First-principles data

According to DFT (PBE), WCrGa8 (space group No. 12) has an average volume per atom of 15.9 Å³ per atom. Experimentally, NiB (Cmcm) has a volume of 8.02 Å³/atom (diffraction). At the DFT (LDA) level, nickel monoboride (space group No. 63) shows an average volume per atom of 7.7 Å³ per atom. At the rVV10 level, VFeP2S6 (space group No. 5) shows an average volume per atom of 19.5 Å³ per atom. When TiS2 (P-3m1) is measured, the volume is 19.14 Å³/atom (diffraction). At the vdW-DF-C09 level, titanium disulphide (space group No. 164) shows an average volume per atom of 18.2 Å³ per atom. According to PET-OMat-S (machine-learned potential), MgSnSeTe (space group No. 123) (-0.75% uniaxial deformation along [110]) has an average volume per atom of 27.3 Å³ per atom. At the AM05 level, TaNbRu2 (space group No. 123) shows an average volume per atom of 15.5 Å³ per atom. As measured, unstrained LaGaO3 (R-3c) has a volume of 11.91 Å³/atom (diffraction). At the PET-OMAD-S (machine-learned potential) level, rhombohedral lanthanum gallium oxide (space group No. 167) (biaxial ε∥ = +1.5%, (0001) plane) shows an average volume per atom of 12.2 Å³ per atom. At the MACE-MPA-0 (machine-learned potential) level, Sn3SiGe4 (space group No. 215) (biaxial ε∥ = -2.4%, (001) plane) shows an average volume per atom of 26.3 Å³ per atom.